SevenNet-l3i5 (machine-learned potential) run on aluminum orthoniobate (AlNbO4) (space group Cmmm) finished: volume = 10.7 Å³/atom
r2SCAN run on RhCoAu2 (space group C2/m), cell parameters taken from RhCoPt2 finished: net moment = 0.69 μB/atom
PBE+D3 run on Cs6CdZnBr10 (space group I-42m), +1% biaxial strain parallel to (001) finished: theoretical band gap = 3.27 eV
PBE+U run on EuTl16Al12 (space group I-43m) finished: energy of formation = 0.15 eV/atom
HSE06@PBE run on WMoS2Se2 (space group P3m1), +2.4% biaxial strain parallel to (0001), zero out-of-plane strain finished: theoretical band gap = 1.10 eV; vs expt.: WMoS2Se2 (alloy, P63/mmc): optical gap 1.74 eV (nanostructure, UV-Vis absorbance)
PBE run on SnSi4C5 (space group R3m), +1.5% biaxial strain parallel to (0001) finished: strain normal to the (0001) plane = -0.336 %
r2SCAN+D3(BJ) run on CuC5N3H4S (space group P2_1), +1% biaxial strain parallel to (001) (remark: doubtful: the k-points may have missed a band edge, or a crossing of bands) finished: mean electron mass = 5.32 m_e
PBE run on bismuth tellurium iodide (BiTeI), ultrathin sheet finished: theoretical smallest direct gap = 1.876 eV
PBE+D3(BJ) run on ScB5N6 (space group Amm2) finished: hole mass (harmonic mean over directions) = 1.364 m_e
HSE06@PBE run on rutile GeO2 (space group P42/mnm), -2% biaxial strain in the (001) plane finished: theoretical band gap = 3.16 eV; vs expt.: unstrained GeO2 (rutile, P42/mnm): band gap 4.68 eV
PBE+D3 run on In4SbAs3 (space group P-43m) finished: energy of formation = -0.21 eV/atom
revPBE run on NbW2 (space group I4/mmm) finished: volume = 16.8 Å³/atom